DFT results

r2SCAN predicts that YNbO3 (Pbcm, orthorhombic) has an average volume per atom of 12.6 Å³ per atom.

PBEsol+DMFT at 600 K, paramagnetic predicts that pyrochlore gadolinium ruthenate (double counting: following, bands: pbesol, kelvin: 600) has a calculated energy gap of the paramagnetic state from dynamical mean-field theory of 0.0 eV, a largest long-time local moment (z component, paramagnetic DMFT) of 1.64 μ_B and a largest single-axis instantaneous local moment from dynamical mean-field theory of 2.06 μ_B.

r²SCAN+rVV10 gives Sn2WO7 (Pmma) a formation energy from the elements of -1.93 eV/atom.

r2SCAN gives Ba2O(O2) (I41/amd, tetragonal) a magnetic moment of 0.00 μB per atom.

r2SCAN predicts that Sr2Mg3S5 (Cmcm) has a formation energy from the elements of -1.91 eV/atom.

r2SCAN gives HfNi3 (Pm-3m, cubic) a formation energy from the elements of -0.47 eV/atom. Experiment gives HfNi3 (P63/mmc) a formation enthalpy of -200 kJ/mol.

r2SCAN predicts that Lu3InO (Pm-3m, cubic) has a shear modulus of 47 GPa and a Young's modulus (Y) of 121 GPa.

r2SCAN gives NaSc(CO3)2 (R-3, rhombohedral) a formation energy from the elements of -2.25 eV/atom.

r²SCAN+rVV10 predicts that the (1 0 0) surface plane of Ag2CuAsS4 (I-42m, tetragonal) has an E_surf of 0.54 J/m^2.

r2SCAN gives the (1 1 1) surface plane of Ba3Ta4O12 (P4/mmm, tetragonal) an E_surf of 1.23 J/m^2.

a fit to the RPA's screening (on r²SCAN's bands) gives NbO(PO4) (P-1) a screening parameter μ of 1.33 Å⁻¹.

PBEsol+DMFT at 600 K with a fixed double counting gives Co11Ni2Ga3 (R-3m, rhombohedral) (double counting: fixed, bands: pbesol, kelvin: 600) a relative DMFT spectral weight of the magnetic ions at the poorer gap edge (taken as 0 for no gap or a gap set by a wide band) of 0.00 % and a mean persistent Co moment (DMFT) of 1.09 μ_B.

r2SCAN gives Ta4C3 (R-3m, rhombohedral) a D_calc of 14.69 g/cm3, an energy above the lowest-energy combination of other phases of 17 meV per atom, a cohesion energy of 8.51 eV/atom and a density of states at the Fermi level of 0.31 per eV per atom.

r2SCAN predicts that La2Fe3O7 (P21, monoclinic) has a magnetic moment of 0.00 μB per atom.

r²SCAN+U predicts that CuMn3O4 (Cmmm, orthorhombic) has an average volume per atom of 10.7 Å³ per atom.

r²SCAN+rVV10 gives SrCaScO3Cl (P4/nmm, tetragonal) a B0 of 91 GPa.

HSE06 gives CeMnCl6 (P2/c, monoclinic) an average volume per atom of 27.8 Å³ per atom.

HSE06 gives VBO4 (I41/amd, tetragonal) an energy above the lowest-energy combination of other phases of 244 meV per atom.

r2SCAN gives Ga2B (P-1, triclinic) a D_calc of 5.18 g/cm3, an energy above the lowest-energy combination of other phases of 77 meV per atom, a cohesion energy of 3.88 eV/atom and a density of states at the Fermi level of 0.21 per eV per atom.

PBEsol gives marcasite-type manganese diantimonide (Pnnm, orthorhombic) an average volume per atom of 20.7 Å³ per atom.

r²SCAN+U predicts that Y2Ni2Te3O12 (C2/m, monoclinic) has a maximum altermagnetic spin splitting of 0.08 eV, an average AM spin splitting of 0.012 eV and an energy of the lowest non-altermagnetic order relative to the lowest altermagnetic order of 0.9 meV per magnetic atom.

r2SCAN gives the (2 1 0) surface plane of Co2TiSi (Pnma, orthorhombic) a WF of 4.31 eV.

r²SCAN+U+rVV10 predicts that CdMnGeO4 (Pnma, orthorhombic) has a maximum local magnetic moment of 4.18 μ_B, a magnetic polarization J of 0.00 T and an energy advantage of parallel spin alignment over the best alternative arrangement of -8.8 meV per magnetic atom.

r²SCAN+rVV10 gives Pt3P4 (P1) a D_calc of 10.73 g/cm3, an energy above the lowest-energy combination of other phases of 46 meV per atom, a cohesion energy of 5.31 eV/atom and a density of states at the Fermi level of 0.14 per eV per atom.

r²SCAN+rVV10 gives Na2Cd3Se2S4 (C2, monoclinic) a magnetic moment of 0.00 μB per atom.

HSE06 predicts that AlPO4 (aluminium phosphate) (I41/amd, tetragonal) has a calculated band gap Eg of 7.45 eV. As measured, AlPO4 (phase not stated) has an optical gap of 8.1 eV.

r2SCAN gives Nb4Cr3Cu3 (P4/nmm, tetragonal) a calculated band gap Eg of 0.00 eV.

r²SCAN+rVV10 predicts that MgMn2Rh2P4 (P21/m, monoclinic) has a maximum local magnetic moment of 3.35 μ_B, a magnetic polarization J of 0.00 T, a spin polarization ratio at the Fermi energy (absolute value) of 0.00 % and an energy advantage of parallel spin alignment over the best alternative arrangement of -47.5 meV per magnetic atom.

r2SCAN gives Rh2MnAl (Fm-3m, cubic) a magnetic moment of 0.00 μB per atom.

r²SCAN+U+rVV10 gives Mo2O2BrCl5 (P21, monoclinic) a maximum local magnetic moment of 0.43 μ_B, a magnetic polarization J of 0.00 T and an energy advantage of parallel spin alignment over the best alternative arrangement of -1 meV per magnetic atom.

the RPA on the volume (on r²SCAN's orbitals) gives LaO(OH) (lanthanum oxyhydroxide) (P21/m, monoclinic) a V_RPA of 13.33 Å³ per atom.

r²SCAN+DMFT at 600 K with a fixed double counting gives Lu12Mo4Fe18CoAl (P-3m1) (double counting: fixed, bands: r2scan, kelvin: 600) a relative DMFT spectral weight of the magnetic ions at the poorer gap edge (taken as 0 for no gap or a gap set by a wide band) of 0.00 %.